orthorhombic ZrTaSiGe [Pmm2] (at a pressure of 16 GPa) was studied in GGA-PBE, where its V/N equals 15.9 A^3/atom.
Within r²SCAN, orthorhombic Ti8CN7 [Cmmm] ((001) plane strained biaxially by +3%) is found to have a V/N of 10.1 A^3/atom.
orthorhombic Cu3Ni3P4Cl4 [Imm2] was studied in GGA-PBE, where its V/N equals 17.3 A^3/atom.
orthorhombic AlB3As4 [Imm2] (at a pressure of 1.5 GPa) was studied in GFN1-xTB (tight binding), where its V/N equals 15.0 A^3/atom.
As measured, InI (Cmcm) has a volume of 37.20 Å³/atom (diffraction). InI [Cmcm] was studied in PET-MAD-S 1.6 (machine-learned potential), where its V/N equals 37.2 A^3/atom.
LaSbSc2O6 [R32] (at 16 GPa) was studied in GGA-PBEsol, where its V/N equals 11.8 A^3/atom.
Within GGA-PBEsol, orthorhombic ZrVSiGe [Pmm2] (at a pressure of 7.5 GPa) is found to have a V/N of 15.2 A^3/atom.
Ta3W4 [R3] was studied in GGA-PBE, where its V/N equals 16.9 A^3/atom.
Within r²SCAN, rhombohedral ZrSiC2 [R3m] is found to have a V/N of 13.4 A^3/atom.
Within MACE-MPA-0 (machine-learned potential), orthorhombic Ru3IrO8 [Cmmm] is found to have a V/N of 11.0 A^3/atom.
orthorhombic La4N2S3 [Pnnm] was studied in GGA-PBE, where its V/N equals 24.1 A^3/atom.
Within PET-MAD-S 1.6 (machine-learned potential), rhombohedral Hf2Zr3CN4 [R-3m] ((0001) plane strained biaxially by +1%) is found to have a V/N of 12.3 A^3/atom.
Within DFT-LDA, KLaZr2O6 [P4/mmm] is found to have a V/N of 13.4 A^3/atom.
AgPb4Se4S4 [R3m] was studied in GGA-PBE, where its V/N equals 29.0 A^3/atom.
Within rev-vdW-DF2, monoclinic MoWTe4 [C2/m] (ε_[010] = +2.4%, uniaxial) is found to have a V/N of 25.8 A^3/atom.
InAl5N6 [Cm] (-1% uniaxial strain along [100]) was studied in PET-OMAD-S (machine-learned potential), where its V/N equals 11.2 A^3/atom.